{"compound": "molybdenum trioxide (MoO3)", "space_group": "No. 9", "method": "hybrid DFT (HSE06)", "remark": "doubtful", "calculated Eg^dir [eV]": 3.635, "lab value": "MoO3 (orthorhombic alpha-MoO3, Pnma): smallest direct gap = 3.2 eV (nanostructure, diffuse reflectance spectroscopy)"}
{"compound": "GaAgSc", "space_group": "No. 44", "method": "DFT (r2SCAN)", "DOS within ~0.4 eV of EF [states/eV per atom]": 0.501}
{"compound": "SrCaSn2Te2S2", "space_group": "P2/m", "method": "PET-OMat-S (machine-learned potential)", "atomic volume [Å³ per atom]": 31}
{"compound": "Ge8Si7C", "space_group": "No. 160", "method": "DFT (PBEsol)", "formation energy [eV per atom]": 0.2}
{"compound": "Ga2AuLa3", "space_group": "No. 123", "system": "biaxially strained by -0.75% in the (001) plane", "method": "hybrid DFT (HSE06)", "calculated energy band gap [eV]": 0.0}
{"compound": "GaAlAu4Mg2Ca2", "space_group": "No. 21", "method": "PET-OMat-S (machine-learned potential)", "incompressibility [GPa]": 63}
{"compound": "Pb3SnF4Br4", "space_group": "No. 8", "method": "rVV10", "atomic volume [Å³ per atom]": 27}
{"compound": "AuCa2", "space_group": "No. 64", "system": "uniaxial [100] strain of -0.5%", "method": "DFT (PBEsol)", "DOS within ~0.2 eV of EF [states/eV per atom]": 0.786, "E_strain [meV atom⁻¹]": 0.111, "uniaxial stress (tension positive) [GPa]": -0.074}
{"compound": "Cu2ScAlCl8", "space_group": "C2", "method": "PBEsol+D3(BJ)-ATM", "G_Hill [GPa]": 8.18, "Young's modulus (Voigt–Reuss–Hill average) [GPa]": 20.97, "highest Γ-point phonon frequency of the simulation cell [cm⁻¹]": 480.8, "mixing energy relative to CuScCl4 and CuAlCl4 in the I-4 structure [meV atom⁻¹]": 0.940, "ν (Hill average)": 0.282, "polycrystalline longitudinal sound velocity [km/s]": 3.041}
{"compound": "Y3Ir2Zn", "space_group": "P4/mmm", "method": "hybrid DFT (HSE06)", "formation energy [eV per atom]": -0.8}
{"compound": "alpha-V2O5", "space_group": "Pmmn", "system": "+1% biaxial strain in the (001) plane", "method": "DFT (r2SCAN)", "remark": "doubtful: two programs disagree under PBEsol", "calculated energy band gap [eV]": 2.1, "lab value": "unstrained V2O5 (Pmmn): band gap = 2.3 eV"}
{"compound": "FeMn2Si", "space_group": "No. 47", "method": "PBEsol+SOC", "remark": "doubtful", "DOS within ~0.2 eV of EF [states/eV per atom]": 0.826, "highest spin moment of any atom [Bohr magnetons]": 2.261, "maximum absolute local orbital moment [Bohr magnetons]": 0.012}
{"compound": "TiCoCuIn", "space_group": "F-43m", "method": "PET-OMat-S (machine-learned potential)", "softest optical mode frequency at q = 0 (negative if unstable) [cm⁻¹]": 124.3}
{"compound": "ThLi2Rb2O4", "space_group": "No. 12", "system": "biaxially strained by +1.5% in the (010) plane", "method": "DFT (r2SCAN)", "distance from O to its farthest first-shell neighbor [Å]": 2.322, "strain component in the direction normal to (010) [%]": -0.412}
{"compound": "Zr3Ba4O10", "space_group": "No. 139", "method": "r²SCAN+rVV10", "atomic volume [Å³ per atom]": 16}
{"compound": "InCu2BS4", "space_group": "No. 82", "method": "DFT (PBEsol)", "atomic volume [Å³ per atom]": 17}